compound; space group; case; method; remark; result; experiment
CrZr4; R-3m; -; DFT (PBEsol); -; "density of states N(E) averaged over approximately E_F ± 0.2 eV 1.097 states/eV per atom; VRH shear modulus G 36.30 GPa; Hill-averaged Young's modulus 98.14 GPa; single-crystal elastic constant C11 157.2 GPa; single-crystal elastic constant C12 82.33 GPa; single-crystal elastic constant C13 80.55 GPa"; -
MoVSiGe; Pmm2; -; DFT (PBEsol); -; atomic volume 14.3 Å^3/atom; -
NaSrAs; F-43m; -; r2SCAN meta-GGA; -; atomic volume 31.1 Å^3/atom; NaSrAs (P-62m): volume 27.04 Å³/atom (diffraction)
SrRuP; P4/nmm; -; MACE-MPA-0 (machine-learned potential); without LO-TO splitting; highest phonon wavenumber at q = 0 (without LO–TO splitting) 295 cm^-1; -
Al3In4Sb3As4; R3m; constrained to the In4Ga3Sb3As4 lattice; DFT (PBEsol); without LO-TO splitting; highest phonon wavenumber at q = 0 (without LO–TO splitting) 344 cm^-1; -
Ir6Cu3Mg2Zn; Cmm2; -; DFT (PBEsol); doubtful: it relaxed to a cell whose proportions differ from the given one's by over 8%; "longitudinal wave speed c_L in a polycrystal 4.626 km s⁻¹; v_t (polycrystal) 2.576 km s⁻¹; Debye temperature from elastic wave velocities 355.4 K"; -
PdHfSi; C2/m; -; DFT (PBEsol); -; heat of formation -0.94 eV/atom; -
Sn2GaAgBa; I4mm; -; optB86b-vdW; -; heat of formation -0.49 eV/atom; -